Computed values

Fe2CoPd in Fm-3m | r²SCAN | maximum local moment m_max: 3.24 μB | μ_0M: 1.95 T | magnitude of the spin polarization at the Fermi level: 79 % | energy advantage of parallel spin alignment over the best alternative arrangement: 145.1 meV per magnetic atom
Mn₂O₃(TeO₃) in P31m, trigonal | GGA-PBE | mean atomic volume: 12 Å³/atom
Ba3Pt in P63/mmc | r²SCAN | calculated band gap: 0.0 eV
dipotassium hexafluorozirconate (K₂ZrF₆) in C2/c, monoclinic | GGA-PBE | calculated lowest direct bandgap: 5.78 eV
Ba₂PdO₂Cl₂ in I4/mmm, tetragonal | r2SCAN+rVV10 | net magnetic moment μ: 0.0 μ_B/atom
CdReF6 in R-3 | r²SCAN | E_f: -2.4 eV atom⁻¹
KTaS3 in P21 | r2SCAN+rVV10 | crystal density: 4.24 g cm⁻³ | cohesion energy: 4.99 eV atom⁻¹
MgIn2Se4 in C2/m | r2SCAN+rVV10 | E_f: -0.9 eV atom⁻¹
CeFe4Sb12 in Im-3 | r²SCAN | net magnetic moment μ: 0.0 μ_B/atom
dicesium telluride (Cs₂Te) in Pnma, orthorhombic | r²SCAN | crystal density: 4.09 g cm⁻³ | energy relative to competing phases: -166 meV per atom | cohesion energy: 2.45 eV atom⁻¹; vs lab value: density 4.3 g/cm³ (pycnometric)
cubic perovskite lead hafnium oxide | GGA-PBE | calculated lowest direct bandgap: 2.45 eV; vs lab value: PbHfO3 (perovskite, Pbam): band gap 3.4 eV (optical measurement)
Hg₃F₂ in Cmce, orthorhombic, start: r²SCAN | GW (G₀W₀@r2SCAN) | calculated band gap: 1.9 eV
ThTi₂Ge₂C in P4/mmm, tetragonal | r²SCAN | E_f: -0.8 eV atom⁻¹
LaFe₂Ni₃ in P6/mmm, hexagonal | r²SCAN | maximum local moment m_max: 2.97 μB | μ_0M: 0.93 T | magnitude of the spin polarization at the Fermi level: 16 % | energy advantage of parallel spin alignment over the best alternative arrangement: 60 meV per magnetic atom
Ta2Ni3 in Immm | r²SCAN | maximum local moment m_max: 0.40 μB | μ_0M: 0.14 T | magnitude of the spin polarization at the Fermi level: 14 % | energy advantage of parallel spin alignment over the best alternative arrangement: 1 meV per magnetic atom
CaFe₃O₅ in Cmcm, orthorhombic | a test of r2SCAN+U+rVV10's magnetic order (no splitting calculated) | average altermagnetic splitting ⟨ΔE⟩ from HSE06: 0.000 eV
BaRu₂P₂ in I4/mmm, tetragonal | GGA-PBE | G-modulus: 48.9 GPa | tensile modulus: 124 GPa
LiCoMn₂O₆ in R3, rhombohedral | r2SCAN+U | crystal density: 5.06 g cm⁻³
RbCdP in I4₁md, tetragonal | HSEsol | calculated lowest direct bandgap: 0.50 eV | crystal density: 4.61 g cm⁻³ | energy relative to competing phases: 157 meV per atom
ZrReOs in Cmcm, orthorhombic | r²SCAN | crystal density: 15.20 g cm⁻³ | energy relative to competing phases: -1 meV per atom | cohesion energy: 7.56 eV atom⁻¹ | DOS at E_F: 0.92 per eV per atom
MnNi₃ in R3̄m, rhombohedral | r²SCAN | E_f: -0.2 eV atom⁻¹
NiMnAl2O6 in R3 | r2SCAN+U | calculated lowest direct bandgap: 2.32 eV
LiCrVO₃ in C2/m, monoclinic | PBE+U | crystal density: 4.58 g cm⁻³
Ra₂SrMoO₆ in C2/m, monoclinic | HSE06 with spin-orbit coupling | calculated band gap: 3.5 eV
Sb₂SeS in P3m1, trigonal | r2SCAN+rVV10 | net magnetic moment μ: 0.0 μ_B/atom
V₅IrBe₂ in P4̄m2, tetragonal, spin polarisation off | r²SCAN | calculated band gap: 0.0 eV
kyawthuite (BiSbO4) in C2/c | r²SCAN | net magnetic moment μ: 0.0 μ_B/atom
NaVW2O8 in P2 | GGA-PBEsol | maximum local moment m_max: 1.30 μB | μ_0M: 0.17 T | magnitude of the spin polarization at the Fermi level: 100 % | energy advantage of parallel spin alignment over the best alternative arrangement: 12 meV per magnetic atom
NaEuZn3O5 in R3m | r²SCAN (remark: the magnetic order is undecided) | maximum local moment m_max: 5.92 μB | μ_0M: 0.54 T | energy advantage of parallel spin alignment over the best alternative arrangement: 0.0 meV per magnetic atom
Al₁₇Mo₄S₃₂ in Cmm2, orthorhombic | r²SCAN | crystal density: 3.25 g cm⁻³ | energy relative to competing phases: 19 meV per atom | cohesion energy: 4.52 eV atom⁻¹
CoMn₃Te₄ in I4̄2m, tetragonal | r2SCAN+rVV10 | calculated lowest direct bandgap: 1.25 eV
Sr₂BiFeO₆ in P2₁/c, monoclinic | r²SCAN | E_f: -2.1 eV atom⁻¹